Simulation summary

With SevenNet-l3i5 (machine-learned potential), we obtain for double perovskite Ba2MnWO6 [Fm-3m] (remark: not the ground state) a polycrystalline longitudinal elastic wave velocity v_l of 5.334 km s⁻¹, an isotropic aggregate V_S of 2.853 km s⁻¹ and an elastic Debye temperature θ_D of 388.9 K.

In the lab, MnCo2Si (Fm-3m) shows a Debye temperature of 520 K (calorimetric, low-temperature specific heat). Calculations on L21 MnCo2Si with SevenNet-0 (machine-learned potential) yield a polycrystalline longitudinal elastic wave velocity v_l of 5.859 km s⁻¹, an isotropic aggregate V_S of 2.409 km s⁻¹ and an elastic Debye temperature θ_D of 363.2 K.

With MACE-MPA-0 (machine-learned potential), we obtain for Ba2MgSeO6 [Fm-3m, no. 225] a polycrystalline longitudinal elastic wave velocity v_l of 5.935 km s⁻¹, an isotropic aggregate V_S of 3.394 km s⁻¹ and an elastic Debye temperature θ_D of 475.7 K.

Calculations on CaIn3 [Pm-3m, no. 221] with MACE-MPA-0 (machine-learned potential) yield a polycrystalline longitudinal elastic wave velocity v_l of 2.997 km s⁻¹, an isotropic aggregate V_S of 1.731 km s⁻¹ and an elastic Debye temperature θ_D of 192.0 K.

With SevenNet-l3i5 (machine-learned potential), we obtain for Mn2FeSi [F-43m] a polycrystalline longitudinal elastic wave velocity v_l of 6.596 km s⁻¹, an isotropic aggregate V_S of 3.045 km s⁻¹ and an elastic Debye temperature θ_D of 457.5 K.

As measured, Mo3Ge (Pm-3n) has a Debye temperature of 510 K (polycrystal, calorimetric, low-temperature specific heat). Calculations on A15 Mo3Ge [Pm-3n, no. 223] with HSE06 yield a polycrystalline longitudinal elastic wave velocity v_l of 6.699 km s⁻¹, an isotropic aggregate V_S of 3.715 km s⁻¹ and an elastic Debye temperature θ_D of 501.8 K.

With PET-OMAD-S (machine-learned potential), we obtain for V7Ir [Im-3m, no. 229] a polycrystalline longitudinal elastic wave velocity v_l of 5.708 km s⁻¹, an isotropic aggregate V_S of 2.652 km s⁻¹ and an elastic Debye temperature θ_D of 378.4 K.

With LDA, we obtain for TiMnRhGe [F-43m] a polycrystalline longitudinal elastic wave velocity v_l of 6.535 km s⁻¹, an isotropic aggregate V_S of 3.475 km s⁻¹ and an elastic Debye temperature θ_D of 497.0 K.

With PBEsol, we obtain for SrAg2Te2 [I4/mmm, no. 139] a polycrystalline longitudinal elastic wave velocity v_l of 3.178 km s⁻¹, an isotropic aggregate V_S of 1.494 km s⁻¹ and an elastic Debye temperature θ_D of 168.0 K.

With SevenNet-0 (machine-learned potential), we obtain for Y3Cr5O12 [Ia-3d, no. 230] a polycrystalline longitudinal elastic wave velocity v_l of 6.200 km s⁻¹, an isotropic aggregate V_S of 2.894 km s⁻¹ and an elastic Debye temperature θ_D of 421.7 K.

With PBEsol, we obtain for PbMn2F6 [P-31m, no. 162] a polycrystalline longitudinal elastic wave velocity v_l of 4.267 km s⁻¹, an isotropic aggregate V_S of 1.979 km s⁻¹ and an elastic Debye temperature θ_D of 267.2 K.

With PBEsol, we obtain for GaAl3P2Sb2 [Amm2, no. 38] a polycrystalline longitudinal elastic wave velocity v_l of 5.451 km s⁻¹, an isotropic aggregate V_S of 3.066 km s⁻¹ and an elastic Debye temperature θ_D of 350.2 K.

Experiment gives unstrained GaP (F-43m) a longitudinal speed of sound of 6.32 km/s (298 K) and a transverse speed of sound of 3.75 km/s. Experiment gives unstrained GaP (zincblende, F-43m) a Debye temperature of 445 K. With PET-OMAD-S (machine-learned potential), we obtain for GaP [Pa-3, no. 205] (fixed GaAs cell) a polycrystalline longitudinal elastic wave velocity v_l of 5.078 km s⁻¹, an isotropic aggregate V_S of 3.418 km s⁻¹ and an elastic Debye temperature θ_D of 403.4 K.

Calculations on InGa3P2Sb2 [Cc, no. 9] with PET-OMat-S (machine-learned potential) yield a polycrystalline longitudinal elastic wave velocity v_l of 4.341 km s⁻¹, an isotropic aggregate V_S of 2.481 km s⁻¹ and an elastic Debye temperature θ_D of 274.4 K.

With PET-OMat-S+D3(BJ) (machine-learned potential), we obtain for TaMnCoAl [F-43m, no. 216] a polycrystalline longitudinal elastic wave velocity v_l of 6.191 km s⁻¹, an isotropic aggregate V_S of 3.596 km s⁻¹ and an elastic Debye temperature θ_D of 509.2 K.

Calculations on L12 Pd3Sn with r2SCAN yield a polycrystalline longitudinal elastic wave velocity v_l of 4.714 km s⁻¹, an isotropic aggregate V_S of 2.346 km s⁻¹ and an elastic Debye temperature θ_D of 310.5 K.

With HSE06, we obtain for TlYbBr3 [Pm-3m] (remark: doubtful: two programs disagree under PBEsol) a polycrystalline longitudinal elastic wave velocity v_l of 2.599 km s⁻¹, an isotropic aggregate V_S of 1.404 km s⁻¹ and an elastic Debye temperature θ_D of 141.8 K.

Calculations on LiNbIrAl [P-42m, no. 111] with PBEsol yield a polycrystalline longitudinal elastic wave velocity v_l of 5.594 km s⁻¹, an isotropic aggregate V_S of 3.093 km s⁻¹ and an elastic Debye temperature θ_D of 420.3 K.

With PBEsol, we obtain for RbNa2Bi [Fm-3m, no. 225] a polycrystalline longitudinal elastic wave velocity v_l of 2.677 km s⁻¹, an isotropic aggregate V_S of 1.572 km s⁻¹ and an elastic Debye temperature θ_D of 164.1 K.

Calculations on PtAg3 [Pm-3m] with PBEsol yield a polycrystalline longitudinal elastic wave velocity v_l of 3.974 km s⁻¹, an isotropic aggregate V_S of 1.800 km s⁻¹ and an elastic Debye temperature θ_D of 239.2 K.

With PBEsol, we obtain for Ir7Zn [Fm-3m, no. 225] a polycrystalline longitudinal elastic wave velocity v_l of 5.305 km s⁻¹, an isotropic aggregate V_S of 2.943 km s⁻¹ and an elastic Debye temperature θ_D of 405.3 K.

With PET-MAD-S 1.6 (machine-learned potential), we obtain for C15 HfW2 [Fd-3m] (on the lattice of TaW2) a polycrystalline longitudinal elastic wave velocity v_l of 4.600 km s⁻¹, an isotropic aggregate V_S of 2.504 km s⁻¹ and an elastic Debye temperature θ_D of 323.0 K.

With PET-OMat-S (machine-learned potential), we obtain for RuIr3 [Pm-3m, no. 221] (fixed FeIr3 cell) a polycrystalline longitudinal elastic wave velocity v_l of 5.912 km s⁻¹, an isotropic aggregate V_S of 3.459 km s⁻¹ and an elastic Debye temperature θ_D of 474.8 K.

Calculations on PbIn2O4 [Fd-3m, no. 227] (fixed CaIn2O4 cell) with MACE-MPA-0 (machine-learned potential) yield a polycrystalline longitudinal elastic wave velocity v_l of 4.309 km s⁻¹, an isotropic aggregate V_S of 1.422 km s⁻¹ and an elastic Debye temperature θ_D of 195.8 K.